Computed values

When MgWO$_4$ (space group Pbcn) is calculated with r2SCAN meta-GGA, the computed direct band gap is 3.82 eV. As measured, MgWO4 (P2/c) has an optical gap of 4.17 eV (at an unstated temperature, by ultraviolet–visible spectroscopy, on a sample made by solid-state reaction).
When the v$_{Ag}^{0}$ defect in RbAgHfTe$_3$ (space group Cmcm) (Ag-rich) is calculated with r2SCAN+rVV10, the energy of formation is -0.1 eV.
We ran r2SCAN meta-GGA on AuInO$_2$ (space group P6$_3$/mmc) and found that its shear modulus G is 36 GPa and its Young's modulus E is 100 GPa.
We ran r2SCAN meta-GGA on Ca$_2$Sc$_5$As$_5$S$_2$ (space group I4/mmm) and found that its shear modulus G is 55 GPa and its Young's modulus E is 135 GPa.